Calculated properties

Within AM05, CePt (Cmcm) is found to have a heat of formation of -0.94 eV atom⁻¹. As measured, CePt (Cmcm) has a formation enthalpy of -207.6 kJ/mol (298 K, high temperature calorimetry).

Fe2YbO4 (R-3m) was studied in B3LYP, where its heat of formation equals -2.34 eV atom⁻¹.

Within OFR2, Ni2VGa (Fm-3m) is found to have a heat of formation of -0.30 eV atom⁻¹.

Within HSEsol, spinel Mn ferrite is found to have a heat of formation of -1.89 eV atom⁻¹. As measured, MnFe2O4 (Fd-3m) has a formation enthalpy of -292.8 kcal/mol (spinel, 298 K, galvanic cell EMF).

Within rev-vdW-DF2, B2 MgY is found to have a heat of formation of -0.10 eV atom⁻¹. In experiments on it, the formation enthalpy is -25.2 kJ/mol (powder).

Within revPBE, orthorhombic bixbyite manganese sesquioxide is found to have a heat of formation of -1.54 eV atom⁻¹. Experiment gives it a formation enthalpy of -961.5 kJ/mol, or -1.993 eV/atom (powder, 298.15 K, solid-state emf).

AgTlTe2 (I-4m2) was studied in r²SCAN+rVV10, where its heat of formation equals -0.04 eV atom⁻¹. In experiments on AgTlTe2 (I-4m2), the formation enthalpy is -62.1 kJ/mol (298 K, EMF).

Within OFR2, C40 chromium disilicide (P6_222) is found to have a heat of formation of -0.29 eV atom⁻¹. In the lab, it shows a formation enthalpy of -0.3472 eV/atom (hexagonal, 298 K).

Within HSE06+D3, LiSrAlF6 (P-31c) is found to have a heat of formation of -3.78 eV atom⁻¹.

Within vdW-DF3-opt2, CrB-type nickel monoboride is found to have a heat of formation of -0.24 eV atom⁻¹. Experiment gives it a formation enthalpy of -46.4 kJ/mol (orthorhombic, 298 K).

Within AM05, vacancy-ordered double perovskite rubidium hexabromotellurate (Fm-3m) is found to have a heat of formation of -1.04 eV atom⁻¹.

Within BEEF-vdW, with its ensemble's spread, rhombohedral bismuth(III) selenide (R-3m) is found to have a heat of formation of -0.39 eV atom⁻¹. In the lab, it shows a formation enthalpy of -33.9 kcal/mol (298 K, vapour pressure).

2H-MoSe2 (P63/mmc) was studied in B3LYP (remark: it relaxed far from the starting structure), where its heat of formation equals -0.69 eV atom⁻¹. Experimentally, it has a formation enthalpy of -234.4 kJ/mol, or -0.8098 eV/atom (298 K, fluorine combustion calorimetry).

α-strontium aluminate was studied in r²SCAN, where its heat of formation equals -3.32 eV atom⁻¹. Measurements on it find a formation enthalpy of -2340.5 kJ/mol (298 K).

Within HSE06, Cs3Bi2I6Cl3 (P-3m1) is found to have a heat of formation of -1.22 eV atom⁻¹.

Within r²SCAN-L, Ru2Si3 (Pbcn) is found to have a heat of formation of -0.50 eV atom⁻¹.

Within PBE+D3, CuCsS6 (P-1) is found to have a heat of formation of -0.35 eV atom⁻¹.

beta-strontium cyanamide (R-3m) was studied in B3LYP, where its heat of formation equals -0.95 eV atom⁻¹. Experimentally, SrCN2 (phase not stated) has a formation enthalpy of -72.5 kcal/mol (298 K).

sperrylite (platinum diarsenide) was studied in r²SCAN, where its heat of formation equals -0.59 eV atom⁻¹. Experiment gives it a formation enthalpy of -175.7 kJ/mol (powder, 298 K, torsion effusion decomposition pressures).

Th2S3 (Pnma) was studied in BEEF-vdW, where its heat of formation equals -1.99 eV atom⁻¹. Measurements on Th2S3 (Pnma) find a formation enthalpy of -262 kcal/mol (298 K).

PdZr (Cmcm) was studied in B3LYP, where its heat of formation equals -0.79 eV atom⁻¹. Experiment gives PdZr (Cm) a formation enthalpy of -122.6 kJ/mol (high-temperature mixing calorimetry at 1400 K).

Within vdW-DF3-opt2, zirconium tin carbide MAX phase is found to have a heat of formation of -0.87 eV atom⁻¹.

Ba2EuSbO6 (Fm-3m) was studied in BLYP, where its heat of formation equals -2.50 eV atom⁻¹.

Within RPA, claudetite I (arsenic(III) oxide) (geometry optimized at the r²SCAN+rVV10 level) is found to have a heat of formation of -1.36 eV atom⁻¹. Measurements on it find a formation enthalpy of -654.8 kJ/mol, or -1.357 eV/atom (claudetite (monoclinic)).